DFT results

LiBiSCl₂ (Cmcm) by DFT-r2SCAN → calculated density 4.74 g/cm^3, formation energy with respect to competing phases 43 meV/atom, energy of cohesion 3.14 eV per atom
Cs₂Pt₃Te₂O₁₂ (C2/m) by DFT-r2SCAN → formation energy -1.02 eV per atom
GeSe₂ (P4₂/nmc) by r2SCAN+D4 → average volume per atom 25.8 A^3/atom
Li₅ScS₄ (P222₁), spin-paired calculation by DFT-r2SCAN → calculated density 1.87 g/cm^3, energy of cohesion 3.99 eV per atom
Ca₂AuBi (Fm3̄m) by r2SCAN+rVV10 → average volume per atom 26.6 A^3/atom
Pb₂O₃ (P6₃) by DFT-HSE06 → computed VBM–CBM gap 2.23 eV
Mn₂O₃ (Cc), transition: Curie by r2SCAN+U fit to orders, Monte Carlo → Curie temperature TC by total-energy mapping 177 K [experimental value: Mn2O3 (γ, tetragonal spinel-like, I41/amd): Curie temperature = 39 K]
EuPd₂Sn₂ (P4/nmm) by DFT-r2SCAN → magnetic moment 0.00 μB per atom
MgCdTe2 (P-4m2) by r2SCAN+rVV10 → magnetic moment 0.00 μB per atom
Ag₂RuNbO₆ (C2) by DFT-HSE06 → computed Eg (direct) 2.24 eV, calculated density 6.11 g/cm^3
CoVOF₆ (P1) by r2SCAN+rVV10 → formation energy -2.55 eV per atom
La₃Os₂O₁₀ (C2/m) by DFT-PBE → average volume per atom 13.4 A^3/atom [experimental value: volume = 13.17 Å³/atom (diffraction)]
GdU₂O₅F (Imm2) by DFT-HSE06 → computed VBM–CBM gap 2.58 eV
β-K2SO4-type Ba₂SiO₄ by an optimally tuned hybrid (PBE-based) → SR exact-exchange weight from optimal tuning 31.0 %, position variance ⟨r²⟩ − ⟨r⟩² of the tuning Wannier function 1.24 Å²
Cs₂SbBrCl₄ (Cm) by DD-RSH-CAM with spin-orbit coupling → computed difference between the lowest direct and fundamental band gaps (E_dir − Eg) in DD-RSH-CAM 0.33 eV
NaBaH₃ (I4/mcm), gap: HSE06, wavelength: 589, thickness: 500 by r2SCAN with independent particles and HSE06's gap, where absorption reaches 1 per μm (remark: 0.50 eV above the gap) → threshold energy hν for an absorption coefficient of 1 per micron 3.79 eV